First-principles data

TiHg (space group P4/mmm)
functional: MACE-MPA-0 (machine-learned potential)
average volume per atom: 18.8 Å^3/atom
lab value: volume = 18.29 Å³/atom (diffraction)

Pd5InAs (space group P4/mmm)
functional: MS-PBEl
average volume per atom: 16.0 Å^3/atom

LaGaSeS (space group Pm)
functional: LC-ωPBE+SOC
average volume per atom: 23.3 Å^3/atom

Fe7Ga (space group I4/mmm)
functional: HSE06
average volume per atom: 12.6 Å^3/atom

CaSc2SnO6 (space group R3)
functional: r²SCAN
average volume per atom: 12.4 Å^3/atom

Mg2Pd3Sn2 (space group R3m)
functional: PET-OMAD-S (machine-learned potential)
average volume per atom: 18.1 Å^3/atom

LaRhGa3 (space group I4mm)
functional: r²SCAN
average volume per atom: 19.8 Å^3/atom

BaHg2 (space group Imma)
functional: SevenNet-l3i5 (machine-learned potential)
average volume per atom: 33.7 Å^3/atom

SrF2 (strontium fluoride) (space group P-62m)
functional: LDA
average volume per atom: 13.6 Å^3/atom
lab value: SrF2 (Fm-3m): volume = 16.26 Å³/atom (diffraction)

Cu2CdSnTe2S2 (space group Fmm2)
functional: vdW-DF2
average volume per atom: 28.9 Å^3/atom

MoRuAu (space group I4mm)
functional: r²SCAN
average volume per atom: 15.7 Å^3/atom

LaLuAg2Cu2Zn6 (space group Imm2), +1.6% biaxial strain in the (010) plane
functional: HSE06
average volume per atom: 18.2 Å^3/atom

H2Pb2SOI2 (space group Cm)
functional: optPBE-vdW
average volume per atom: 26.4 Å^3/atom

Nb2FePtSn2 (space group I-42d), +1.5% (100) biaxial strain
functional: PBEsol
average volume per atom: 18.9 Å^3/atom

Mg5ZnO6 (space group P4/mmm), at 3 GPa
functional: PBEsol
average volume per atom: 9.2 Å^3/atom

Cs2KLaI6 (space group Fm-3m)
functional: HSE06
average volume per atom: 55.3 Å^3/atom

Ta2Sn2S7Se (space group P3m1), +1.5% uniaxial deformation along [11-20]
functional: rVV10
average volume per atom: 22.3 Å^3/atom

MgCd2ZnO4 (space group R3m)
functional: PET-OMat-S (machine-learned potential)
average volume per atom: 14.6 Å^3/atom

Au3CuAg2 (space group C2/m), +3% uniaxial strain along [010]
functional: PBEsol
average volume per atom: 16.0 Å^3/atom

ZnCu3 (space group Fm-3m)
functional: HSE06
average volume per atom: 12.5 Å^3/atom

TaNbAsP (space group Pmm2), -2% biaxial strain in the (001) plane
functional: r2SCAN-L
average volume per atom: 16.5 Å^3/atom

Ta3Nb4 (space group I4/mmm), -1.6% (001) biaxial strain
functional: PET-OMAD-S (machine-learned potential)
average volume per atom: 17.4 Å^3/atom

Ag2ZnGa (space group Fmmm)
functional: PBEsol
average volume per atom: 15.8 Å^3/atom

HfTaC2 (space group Pmmn)
functional: r²SCAN
average volume per atom: 11.7 Å^3/atom

WSe3 (tungsten triselenide) (space group Pm-3m), +2.4% (001) biaxial strain
functional: PET-OMAD-S (machine-learned potential)
average volume per atom: 30.3 Å^3/atom

GeSi2 (space group P-3m1)
functional: optB88-vdW
average volume per atom: 21.6 Å^3/atom

InAl2P2As (space group I-4m2)
functional: PBEsol
average volume per atom: 22.8 Å^3/atom

BaCdCO3F2 (space group P63/m)
functional: SevenNet-0 (machine-learned potential)
average volume per atom: 14.1 Å^3/atom

AgAl (space group P4/nmm)
functional: PBEsol
average volume per atom: 16.3 Å^3/atom
lab value: AgAl (R-3m): volume = 17.18 Å³/atom (diffraction)

MgHg2Pb2S5 (space group Imm2)
functional: HSE06
average volume per atom: 28.7 Å^3/atom

ordered Cd0.75Hg0.25Te (space group R3m), 0.5 GPa
functional: Stillinger-Weber (force field)
average volume per atom: 33.5 Å^3/atom

SrCdSn (space group P63mc)
functional: PBEsol
average volume per atom: 28.0 Å^3/atom